CoPTe (#14), (010) face, d_slab = 14.4 Å by WC (remark: doubtful: it includes the strain energy of another functional's geometry) => surface energy 1.2 J/m²
Nb3SiC (Cmcm), B substituting for C, 1 in 6 by DFT-r2SCAN => density of states within about 0.4 eV of the Fermi level 0.405 states/eV per atom
Cu₃AgAl₃ intermetallic (#1) by rev-vdW-DF2 => density of states within about 0.4 eV of the Fermi level 0.297 states/eV per atom
B₅SbAs₄ (#160), (112̄0) face, d_slab = 6.9 Å by vdW-DF-C09 => ionization potential 5.2 eV
MgTe (magnesium telluride) (#136), (100) face, d_slab = 15.5 Å by DFT-r2SCAN => ionization potential 6.4 eV
Y₃ScIn₄ intermetallic (#123) by DFT-PBEsol => volume 24 Å³ per atom
Mg₄Pd₂Ag₃ intermetallic (#164), (101̄0) face, d_slab = 7.8 Å by DFT-PBEsol => work function 4.1 eV
Sr₅Ga₅Bi intermetallic (#187), Pb-for-Bi substitution (Pb_Bi), site fraction 1/4 by r2SCAN+SOC => density of states within about 0.4 eV of the Fermi level 0.248 states/eV per atom
monoclinic Pt₃Si, Bi-for-Si substitution (Bi_Si), site fraction 1/8 by r2SCAN+rVV10 => density of states within about 0.4 eV of the Fermi level 0.316 states/eV per atom
NbRhNi₄ intermetallic (#216), Hf-for-Nb substitution (Hf_Nb), site fraction 1/4 by DFT-PBEsol => substitution energy -0.8 eV
NaIO₃ (sodium iodate) (#62) by MACE-MPA-0 (machine-learned potential) => formation energy -1.1 eV per atom [expt.: formation enthalpy = -481.8 kJ/mol (298.15 K, National Bureau of Standards evaluation of thermochemical measurements)]
CuGeNO (#26), (010) face, d_slab = 20.2 Å by DFT-PBEsol => calculated band gap 0.6 eV